First-principles data

1. Zr3Rh2NiGa3 in P-62m: BEEF-vdW mean atomic volume 17 Å³ per atom
2. YGaN2 in P-4m2: r²SCAN calculated minimum vertical band gap 2.124 eV
3. In4Ga3P3As4 in R3m: GGA-PBEsol lowest q = 0 optical phonon frequency ν_opt (minus sign if imaginary) 29.12 cm⁻¹
4. VAgGa2 in P4/mmm: GGA-PBEsol electronic density of states near the Fermi level (within about 0.2 eV) 0.442 states/eV per atom, Voigt–Reuss–Hill shear modulus 44.90 GPa, Hill Young's modulus EH 120.6 GPa, elastic constant C11 260.8 GPa, elastic constant C12 41.67 GPa, elastic constant C13 93.86 GPa
5. TaCu3 in P4/mmm: HSE electronic density of states near the Fermi level (within about 0.2 eV) 0.482 states/eV per atom, avg. Fermi velocity vF 5.962 10⁵ m/s
6. In3Al2P4As in Imm2: r²SCAN enthalpy of formation -0.5 eV atom⁻¹
7. Ti2WNi in Fm-3m: r²SCAN electronic density of states near the Fermi level (within about 0.2 eV) 0.442 states/eV per atom, avg. Fermi velocity vF 3.217 10⁵ m/s
8. Zr2InN in P6_3/mmc, [0001] axis strained uniaxially by +1.5%: GGA-PBEsol electronic density of states near the Fermi level (within about 0.2 eV) 0.394 states/eV per atom, strain-induced change in total energy 1.976 meV per atom, uniaxial stress σ (positive in tension) 2.646 GPa
9. Mo3Pt in P2/m: BEEF-vdW mean atomic volume 16 Å³ per atom [measured: Mo3Pt (Pm-3n): volume = 15.50 Å³/atom (diffraction)]
10. MgYPdCu in F-43m: r²SCAN mass density 6.309 g cm⁻³, mean NN distance 2.893 Å, unit-cell parameter a 6.680 Å, mean bond length between the Cu site and its 8 nearest neighbours 2.893 Å
11. In3Al2P3N2 in R3m: DFT-LDA (remark: doubtful: it includes the strain energy of another functional's geometry) enthalpy of formation -0.3 eV atom⁻¹
12. Sc2TaC2 in C2/c: r²SCAN electronic density of states near the Fermi level (within about 0.2 eV) 0.357 states/eV per atom
13. MgGeN2 in R3m, +3% equibiaxial strain in (10-10): GGA-PBEsol mean atomic volume 12 Å³ per atom
14. Ge3S4Se2 in P3m1: r2SCAN+rVV10 calculated band gap Eg 0.2 eV
15. Na2TiO3 in C2/c: GGA-PBEsol mean atomic volume 13 Å³ per atom
16. CsYIn2Br6 in R3: r²SCAN enthalpy of formation -1.7 eV atom⁻¹
17. TaTi3C2N2 in I4/mmm: GGA-PBEsol electronic density of states near the Fermi level (within about 0.2 eV) 0.345 states/eV per atom, Voigt–Reuss–Hill shear modulus 216.6 GPa, Hill Young's modulus EH 524.6 GPa, elastic constant C11 663.7 GPa, elastic constant C12 119.7 GPa, elastic constant C13 124.5 GPa
18. Mg2Cu3S4Te in R3m, [0001] axis strained uniaxially by -3%: HSE electronic density of states near the Fermi level (within about 0.2 eV) 0.542 states/eV per atom, strain-induced change in total energy 4.249 meV per atom, uniaxial stress σ (positive in tension) -2.083 GPa
19. LaSO in Cmce: PET-MAD-S 1.6+D3(BJ) (machine-learned potential) mean atomic volume 19 Å³ per atom [measured: volume = 19.43 Å³/atom (diffraction)]
20. ZrTi2N3 in P4/nmm: HISS electronic density of states near the Fermi level (within about 0.4 eV) 0.278 states/eV per atom
21. K3NaMoWO8 in P3m1, under uniaxial strain of +1% in the [11-20] direction, other dimensions fixed: HSE06+BSE lowest direct exciton binding energy 3.247 eV, n_BSE(589 nm) 1.727
22. 1T-HfSe2 in P-3m1, [1-100] axis strained uniaxially by -0.8%: HSE06+D3 average Poisson strain 0.135 %
23. La2CrCoO6 in R-3: mBEEF maximum local spin moment 2.872 μ_B
24. ZrPd in Cmcm: GGA-PBEsol (remark: without LO-TO splitting) top zone-centre optical mode 187 cm⁻¹